Calculated properties

[PET-OMat-S (machine-learned potential)] Co2MgO3 (space group C2/m) (remark: without LO-TO splitting): top optical phonon = 521 cm⁻¹
[PET-OMAD-S (machine-learned potential)] SnTi4N2 (space group Cmcm) (remark: without LO-TO splitting): top optical phonon = 551 cm⁻¹
[DFT-PBEsol] In3Cd2ZnTi (space group C2/m) (remark: without LO-TO splitting): top optical phonon = 223 cm⁻¹
[PET-MAD-S 1.6 (machine-learned potential)] KFr3Br4 (space group Cmmm) (remark: doubtful: it relaxed to a cell whose proportions differ from the given one's by over 8%; without LO-TO splitting): top optical phonon = 87 cm⁻¹
[DFT-PBEsol] PtLaGe2Si (space group I4mm) (remark: without LO-TO splitting): top optical phonon = 371 cm⁻¹
[MACE-MPA-0 (machine-learned potential)] CsSmO2 (space group R-3m) (remark: without LO-TO splitting): top optical phonon = 422 cm⁻¹
[PET-OMat-S (machine-learned potential)] IrV11 (space group Immm) (remark: without LO-TO splitting): top optical phonon = 287 cm⁻¹
[DFT-HSE06] IrNi (space group I41/amd) (remark: without LO-TO splitting): top optical phonon = 265 cm⁻¹
[PET-OMat-S (machine-learned potential)] AlBa2SiP (space group P21/m) (remark: without LO-TO splitting): top optical phonon = 438 cm⁻¹
[SevenNet-0 (machine-learned potential)] Na2ScTiS4 (space group P2/m) (remark: without LO-TO splitting): top optical phonon = 292 cm⁻¹
[DFT-PBEsol] NbTaK2O6 (space group Cm), +2% uniaxial strain along [001] (remark: without LO-TO splitting): top optical phonon = 822 cm⁻¹
[MACE-MPA-0 (machine-learned potential)] Pt3RhCa2 (space group R-3m) (remark: without LO-TO splitting): top optical phonon = 218 cm⁻¹
[r²SCAN+D3(BJ)] C8H20AsLiO4 (space group C2/c), at 12 GPa (remark: without LO-TO splitting): top optical phonon = 3231 cm⁻¹
[rVV10] Al5PdY (space group P4/mmm) (remark: without LO-TO splitting): top optical phonon = 316 cm⁻¹
[MACE-MPA-0 (machine-learned potential)] Au3MoTe4 (space group P-43m) (remark: without LO-TO splitting): top optical phonon = 162 cm⁻¹
[PET-MAD-S 1.6 (machine-learned potential)] PbTi4C2Se (space group P-6m2) (remark: without LO-TO splitting): top optical phonon = 560 cm⁻¹
[SevenNet-l3i5 (machine-learned potential)] Cu2Mg2CsAs3 (space group Pmmm) (remark: without LO-TO splitting): top optical phonon = 268 cm⁻¹
[PET-OMat-S+D3(BJ) (machine-learned potential)] HfPt2S2Se4 (space group Cm) (remark: without LO-TO splitting): top optical phonon = 334 cm⁻¹
[DFT-PBEsol] CoIrNb (space group P63/mmc) (remark: without LO-TO splitting): top optical phonon = 254 cm⁻¹
[DFT-PBEsol] A-La2O3, +2% uniaxial strain along [11-20], other dimensions held (remark: without LO-TO splitting): top optical phonon = 432 cm⁻¹ [measured: unstrained La2O3 (P-3m1): highest zone-centre phonon = 408 cm⁻¹ (single crystal, Raman spectroscopy)]
[PET-OMat-S (machine-learned potential)] PtCoTi6 (space group I4/mmm) (remark: without LO-TO splitting): top optical phonon = 278 cm⁻¹
[DFT-PBEsol] ZrHf2N (space group Cmmm) (remark: without LO-TO splitting): top optical phonon = 633 cm⁻¹
[MACE-MPA-0 (machine-learned potential)] TcZnPb2O6 (space group I4/m) (remark: without LO-TO splitting): top optical phonon = 679 cm⁻¹
[DFT-PBEsol] Pt2YB2C (space group I4/mmm) (remark: without LO-TO splitting): top optical phonon = 1367 cm⁻¹